DFT results

Calculations on orthorhombic ordered Sn₀.₅Ge₀.₂₅Si₀.₂₅ in Pmm2 (-0.5% equibiaxial strain in (001)) with r²SCAN+D3(BJ) yield a density of electronic states g(E) within roughly 0.2 eV on either side of the Fermi level of 0.032 states/eV per atom, an elastic strain energy of 0.456 meV per atom and an average in-plane stress (tensile positive) of -0.522 GPa.
With GGA-PBE, we obtain for tetragonal ordered Rb₀.₆Na₀.₄Br in I4/mmm (at p = 2 GPa) an atomic volume of 33.6 Å³/atom.
Calculations on tetragonal TaGaBa₂O₆ in P4/mmm (-1.2% equibiaxial strain in (100)) with r²SCAN yield an elastic strain energy of 3.820 meV per atom and an average in-plane stress (tensile positive) of -3.951 GPa.
With GFN1-xTB (tight binding), we obtain for trigonal In₃P₂As in P3m1 an atomic volume of 27.0 Å³/atom.
In the lab, CuI (F-43m) shows a longitudinal speed of sound of 2.797 km/s (zincblende, single crystal, 300 K, Hill average of single-crystal constants, ultrasonic pulse) and a Debye temperature of 168 K (polycrystal, calorimetric, adiabatic calorimetry from 5 K). With GGA-PBE, we obtain for γ-CuI in F4̄3m a Poisson's ratio ν_H in the Hill approximation of 0.334, an isotropic aggregate V_P of 3.227 km/s, an isotropic aggregate V_S of 1.610 km/s and a Debye temperature from elastic constants of 176.1 K.
With vdW-DF, we obtain for hexagonal MoSeTe in P6̄m2 an atomic volume of 26.4 Å³/atom.
Calculations on hexagonal In₂NP in P6̄m2 with GGA-PBEsol yield a Fermi-surface average of v_F of 2.301 10⁵ m/s.
Calculations on orthorhombic SnSi₂O₆ in C222 (at p = 3 GPa) with rigid-ion Morse (force field) yield an atomic volume of 16.3 Å³/atom.
With PET-OMat-S (machine-learned potential), we obtain for ScInN2 in P3m1 a formation energy per atom of -0.83 eV/atom.
With GGA-PBE, we obtain for orthorhombic AgNa₄Cl₅ in Immm (uniaxial [010] strain of -1.5%) (remark: doubtful) a hole effective mass (harmonic mean over directions) of 1.570 m_0.
Calculations on trigonal GaAl₅N₄As₂ in P31m with SevenNet-0 (machine-learned potential) yield a formation energy per atom of -0.62 eV/atom.
Calculations on CdZnTe2 in P3m1 with PBE0@PBE yield a calculated electronic band gap of 2.27 eV.